Computed values

Re4Os5B [P-6m2] by DFT (LDA) => energy of formation -0.12 eV/atom
ThMnSiH [P4/nmm] by DFT (r2SCAN) => shear modulus 62 GPa, Young's modulus 153 GPa
intermetallic Ca3Ni5 [P6_3/mmc] by DFT (r2SCAN) => shear modulus 34 GPa, Young's modulus 89 GPa
Ca2Fe2O7 (calcium iron oxide) [Fd-3m] by DFT (r2SCAN) => volume 10.8 Å³/atom
CaNiO2 (calcium nickel oxide) [C2/c] by r2SCAN+U => gain of a spin spiral over the lowest collinear order 0.7 meV per magnetic atom, twist of the spin spiral 112 ° per nm, period of the spin spiral 32 Å, angle from collinear of the spiral's nearest spins that turn 66 °
Mn5O8 [R-3] by hybrid DFT (HSE06) => calculated least direct gap 2.43 eV, density 4.88 g/cm³; vs lab value: Mn5O8 (phase not stated): density = 4.85 g/cm³ (293 K)
RbBaNiIrO6 [R-3m] by hybrid DFT (HSE06) => largest atomic moment 1.76 μB, magnetisation 0.00 T, lead of parallel spins over the best other order -4 meV per magnetic atom
SrYAlTiO6 [Pc] by hybrid DFT (HSE06) => calculated least direct gap 4.87 eV, calculated band gap with spin-orbit coupling 4.86 eV
Ca2RhO4 (calcium rhodium oxide) [I4/mmm] by DFT (r2SCAN) => volume 12.5 Å³/atom
Y2VTe5 [Cmcm] by r2SCAN+rVV10 => energy of formation -1.18 eV/atom
Mn2Te2Se [C2/m] by HSE06+D3 => volume 23.2 Å³/atom
Li2Mn2GeO5 [Imm2] by hybrid DFT (HSE06) => calculated least direct gap 1.59 eV
LaCoGe (lanthanum cobalt germanide) [P4/nmm], spin-paired calculation by DFT (r2SCAN) => density 7.25 g/cm³, cohesive energy 4.72 eV/atom, states at Fermi level 0.732 per eV per atom
intermetallic Ti2AuGa [P4/mmm] by DFT (r2SCAN) => energy above competing phases 20 meV/atom, cohesive energy 4.39 eV/atom, states at Fermi level 0.56 per eV per atom
In2CrO3 (indium chromium oxide) [P-1] by r2SCAN+U => energy of formation -1.75 eV/atom
NiAsO4 [P2_1/c] by r2SCAN+U => lead of the best altermagnetic order over the best other -73.3 meV per magnetic atom
Ti3NbAs5 (titanium niobium arsenide) [R3m] by the learned potential PET-MAD, at its own relaxed structure and not DFT's => volume in a learned potential, at its own relaxed structure 18.33 Å³ per atom, formation energy in a learned potential, at its own relaxed structures -0.840 eV per atom, energy above rivals in a learned potential, at its own relaxed structures 79 meV per atom
BaMgGeTe4 [I-4] by r2SCAN+rVV10 => net moment 0.00 μB/atom
FePt3 [I4/mmm] by DFT (r2SCAN) => energy of formation -0.25 eV/atom; vs lab value: FePt3 (Pm-3m): formation enthalpy = -82.6 kJ/mol, or -0.214 eV per atom (give or take 0.024)
LuZrCN [R3m] by DFT (r2SCAN) => volume 13.2 Å³/atom
intermetallic Cu7Sn [Pmmn], spin-paired calculation by DFT (r2SCAN) => energy of formation 0.02 eV/atom
intermetallic BaTi2Bi2 [I4/mmm] by DFT (PBEsol) => density 7.83 g/cm³, energy above competing phases 123 meV/atom, states at Fermi level 1.21 per eV per atom
intermetallic Ti2VGa [F-43m] by DFT (r2SCAN) => bulk modulus 109 GPa
intermetallic CrAu7Bi [P4mm] by DFT (r2SCAN) => net moment 0.00 μB/atom
β-MnB4O7 by r2SCAN+U => shear modulus 125 GPa, Young's modulus 315 GPa
L10 NiPt [P4/mmm] by DFT (r2SCAN) => density 16.02 g/cm³, energy above competing phases 69 meV/atom, cohesive energy 5.23 eV/atom, states at Fermi level 0.89 per eV per atom
orthorhombic MgSiN2 [Pna2_1] by hybrid DFT (HSE06) => calculated least direct gap 5.98 eV; vs lab value: MgSiN2 (Pna21): smallest direct gap = 6.35 eV (film, optical transmittance)
intermetallic Ti5W3In2 [Pmmm] by DFT (r2SCAN) => largest atomic moment 1.03 μB, magnetisation 0.01 T, size of the spin polarisation at Fermi level 0.00 %, lead of parallel spins over the best other order -31 meV per magnetic atom
strontianite (SrCO3) [Pnma], (201) facet by DFT (r2SCAN) => surface energy 0.59 J/m2
Ga2TiO4Se [C2/m] by r2SCAN+U+rVV10 => density 4.40 g/cm³, energy above competing phases 118 meV/atom
Ge3N4 [P-3m1], (0001) facet by DFT (r2SCAN) => ionization energy 7.03 eV
La2YCuO5 (lanthanum yttrium copper oxide) [Cm] by DFT (r2SCAN) => volume 16.5 Å³/atom